First-principles data

Calculations on the Zn2Ni5As(100) surface (space group I4/mmm, #139) (9.0 Å thin film) with DFT-LDA yield a density of states within about 0.2 eV of the Fermi level of 0.856 states/eV per atom.

With r2SCAN+SOC, we obtain for the InZnHf2(110) surface (space group P4/mmm, #123) (8.5 Å thin film) a computed band gap of 0.0 eV.

Calculations on SnInPd4Ca2 (space group P-3m1, #164) with DFT (PBEsol) yield a density of states within about 0.2 eV of the Fermi level of 0.472 states/eV per atom, a shear modulus (Hill average) of 32.84 GPa, a Young's modulus (Hill average) of 86.58 GPa, an elastic constant C11 of 151.4 GPa, an elastic constant C12 of 82.97 GPa and an elastic constant C13 of 46.89 GPa.

Calculations on Si substituting for Bi (site 2 of 2) in LiIrBi2O6 (space group R3) (1 in 6) with BLYP (remark: doubtful: it includes the strain energy of another functional's geometry) yield a substitution energy of -1.7 eV.

Calculations on the AlCuAg(010) surface (space group P2_1/m, #11) (8.8 Å thin film) with optPBE-vdW (remark: doubtful: it includes the strain energy of another functional's geometry) yield a surface energy of 0.9 J/m2.

With r2SCAN meta-GGA, we obtain for Sb substituting for Zn (site 1 of 8) in Zn2STe (space group P3m1) (1 in 24) a net spin moment of the cell of 1 μB and a largest spin moment on one atom of 0.339 μB.

With HSE06+BSE, we obtain for a two-dimensional crystal of ZrHf2S4Se2 (space group C2, #5) (1-layer-thick film) a binding energy of the lowest direct exciton of 0.695 eV and an energy of the lowest bright exciton of 1.662 eV.

Calculations on a neutral interstitial Cu atom (Cu_{i}) in GaTiF6 (space group R-3, #148) (32-atom cell, chemical potentials of the pure elements) with DFT (PBEsol) yield a formation energy of 3.0 eV.

Calculations on CaTl2I4 (space group C2/m) with HSE06 hybrid DFT yield a mean electron effective mass of 0.46 m_e.

Calculations on an In dopant on a Mn site (In_{Mn}) in MnSrBaO4 (space group I4mm, #107) (on 1 of 4 sublattice sites) with HSE06 hybrid DFT (remark: doubtful: the run may have ended in a false, metastable or unconverged electronic or spin state) yield a computed gap between filled and empty levels of 0.000 eV.

Calculations on a Zn dopant on a Cu site (Zn_{Cu}) (site 3 of 3) in Cu6Pd (space group R-3m, #166) (on 1 of 24 sublattice sites) with r2SCAN meta-GGA yield a density of states within about 0.4 eV of the Fermi level of 0.288 states/eV per atom.

With DFT (PBEsol), we obtain for a Cd dopant on a Cr site (Cd_{Cr}) in Rh3Cr (space group Pm-3m, #221) (on 1 of 8 sublattice sites) a lattice constant a of 3.755 Å, a mean distance from the doped site to its 12 nearest neighbours of 2.737 Å and a change in volume per atom of 1.244 %.

With DFT (PBEsol), we obtain for ordered Ba0.5Sr0.5Te (space group R3m, #160) a volume of 39 Å³/atom.

Calculations on Se substituting for O (5-fold site) in MgV2O6 (space group C2/m) (1 in 36) with DFT-LDA (remark: doubtful: it includes the strain energy of another functional's geometry) yield a substitution energy of 4.4 eV.

Calculations on pyroxene-type iron metagermanate with PBEsol+DMFT yield a largest lasting moment of a d shell in the paramagnet of 3.860 μB and a largest instantaneous moment of a d shell of 3.879 μB.

With optB88-vdW, we obtain for InSc7 (space group Fm-3m, #225) a density of states within about 0.4 eV of the Fermi level of 1.634 states/eV per atom.

With r2SCAN meta-GGA, we obtain for a neutral Rh vacancy (V_{Rh}) (site 2 of 3) in AuRh4La2As3 (space group P-4m2, #115) (30-atom simulation cell) a density of states within about 0.4 eV of the Fermi level of 0.542 states/eV per atom.

With AM05, we obtain for a Hg dopant on a Na site (Hg_{Na}) in InNaGe (space group F-43m, #216) (on 1 of 8 sublattice sites) (remark: doubtful: it includes the strain energy of another functional's geometry) a substitution energy of 0.9 eV.

Calculations on Ru substituting for Cu (site 2 of 3) in Cu2C3S3 (space group P-1) (12.5% Ru) with r2SCAN meta-GGA yield a density of states within about 0.4 eV of the Fermi level of 0.293 states/eV per atom.

With HSE06 hybrid DFT, we obtain for CuAg3Cd2Sn2Se8 (space group C2) (remark: doubtful: it includes the strain energy of another functional's geometry) an energy of mixing from Cu2CdSnSe4 and Ag2CdSnSe4 in the I-42m structure of 3.506 meV/atom.

With rev-vdW-DF2, we obtain for VRhMn2Se8 (space group P-1) a density of 6.204 g/cm³, a mean distance to the nearest neighbour of 2.470 Å, a lattice constant a of 6.633 Å, a lattice constant b of 6.666 Å, a lattice constant c of 6.954 Å and a mean distance from Rh to its 6 nearest neighbours of 2.503 Å.

Calculations on a neutral Zn-on-Pd antisite in Sr2PdZn (space group R3m) (28-atom cell, from the pure elements) with r2SCAN+D3(BJ)-ATM yield a formation energy of 1.1 eV.

Calculations on a vanadium dopant on a Mo site (site 6 of 7) in Mo13Ti3 (space group Amm2, #38) (on 1 of 26 sublattice sites) with r2SCAN meta-GGA yield a lattice constant a of 6.287 Å, a lattice constant b of 8.884 Å, a lattice constant c of 8.900 Å, a mean distance from the doped site to its 8 nearest neighbours of 2.710 Å and a change in volume per atom of -0.451 %.

Calculations on the Pd2Co(001) surface (space group I4/mmm, #139) (16.6 Å thin film) with SOGGA yield a density of states within about 0.2 eV of the Fermi level of 1.087 states/eV per atom, a spin polarisation near the Fermi level of -67.17 % and a largest spin moment on one atom of 2.068 μB.

With PET-OMat-S (machine-learned potential), we obtain for In2Ag2MgBa (space group P-3m1, #164) an elastic constant C44 of 12.37 GPa and a Poisson's ratio (Hill average) of 0.336.

Calculations on the Cu2BaSi(100) surface (space group Pmmn, #59) (6.2 Å thin film) with GAM yield a work function of 3.0 eV.

With r2SCAN meta-GGA, we obtain for an Ag dopant on a Cu site (Ag_{Cu}) in Cu2SrSi2 (space group I4/mmm, #139) (on 1 of 10 sublattice sites) a density of states within about 0.4 eV of the Fermi level of 0.317 states/eV per atom.

Calculations on a thin (100)-oriented layer of ordered W0.5Mo0.5 (~8 Å thick) with DFT-LDA yield a work function of 4.3 eV.

When SnO2 (rutile, P42/mnm) is measured, the ionisation energy is 8.5 eV. Calculations on a (001)-oriented surface of tin dioxide (SnO2) (space group Fd-3m, #227) (6.7 Å thin film) with LAK yield an ionization energy of 6.5 eV.

With DFT-LDA, we obtain for a Pb dopant on an Al site (Pb_{Al}) (next to 2 Al and 6 Au) in Al3Au7La2 (space group P2/m, #10) (on 1 of 6 sublattice sites) (remark: doubtful: it includes the strain energy of another functional's geometry) a substitution energy of 1.1 eV.

With PET-OMat-S (machine-learned potential), we obtain for Ti4CoNi3Si4 (space group Pm) a shear modulus (Hill average) of 88.80 GPa, a Young's modulus (Hill average) of 226.4 GPa, a highest zone-centre vibration of the computed cell of 421.6 cm⁻¹, an energy of mixing from TiCoSi and TiNiSi in the Pnma structure of 2.662 meV/atom, a Poisson's ratio (Hill average) of 0.275 and a longitudinal speed of sound in a polycrystal of 7.103 km/s.

With PBEsol+SOC, we obtain for CrMo2NbN2 (space group P4mm, #99) a net magnetic moment of 0.3 μB/atom.